First-principles data

PET-OMAD-S (machine-learned potential) gives AgBa2 (#166) a lowest ω_opt(Γ) (< 0 if imaginary) of 56.65 cm^-1.
PET-MAD-S 1.6 (machine-learned potential) gives GaIn4As3Bi2 (#160) a lowest ω_opt(Γ) (< 0 if imaginary) of 25.01 cm^-1.
DFT-PBEsol gives WTa2O8 (#8) (on the lattice of V2WO8) a lowest ω_opt(Γ) (< 0 if imaginary) of -114.7 cm^-1, an orientationally averaged electronic relative permittivity ε_r,∞ of 4.937 and a n_∞ (orientational average) of 2.222.
Measurements on unstrained Sr4Ti3O10 (I4/mmm) find an electronic permittivity of 4.7 (powder, infrared reflectivity fit). DFT-PBEsol predicts that Sr4Ti3O10 (I4/mmm) (+0.8% biaxial strain in the (110) plane) has a lowest ω_opt(Γ) (< 0 if imaginary) of -35.39 cm^-1, an orientationally averaged electronic relative permittivity ε_r,∞ of 5.666 and a n_∞ (orientational average) of 2.380.